First-principles data

formula, space group, system, method, remark, calculated VBM–CBM gap [eV], observed
NbAlCo4 intermetallic, "F-43m, cubic", (1+1) SL, MS1, -, 0.00, -
Ti6ZnSn intermetallic, "P4/mmm, tetragonal", (1+1) SL, TM, -, 0.00, -
Co2CuSn, Amm2, -, PBEsol+DMFT, -, 0.00, -
CaCdO6Si2, "P4/mmm, tetragonal", (2+2) SL, RS-DDH, -, 4.33, -
wolframite-type MgWO4, P2/c, -, mTASK, -, 4.53, "band gap 4.06 eV (wolframite, monoclinic)"
ordered BaZr0.5Ti0.5O3, "P4mm, tetragonal", (1+1) SL, GGA-PBEsol, doubtful: two programs disagree under PBEsol, 2.39, "BaZr0.5Ti0.5O3 (alloy, Pm-3m): band gap 3.3 eV (diffuse reflectance)"
ordered Mg0.5Zn0.5Se, "Cmmm, orthorhombic", (1+1) SL, HSE, -, 2.90, -
Y4PdPtAl2 intermetallic, "Pmm2, orthorhombic", (1+1) SL, HSE, -, 0.00, -
TaZrInGa intermetallic, "P4mm, tetragonal", -, HSE, -, 0.00, -
Au3GaSe4 (gold gallium selenide), "I-42m, tetragonal", -, r2SCAN+D4, -, 0.00, -
ZrMnCoSn intermetallic, "F-43m, cubic", -, HSE, "doubtful: the cells may be in different spin or electronic states, so their differences needn't come from the stated change", 1.00, -
AgAs2In3Se2, "P-4m2, tetragonal", -, GGA-PBEsol, -, 0.00, -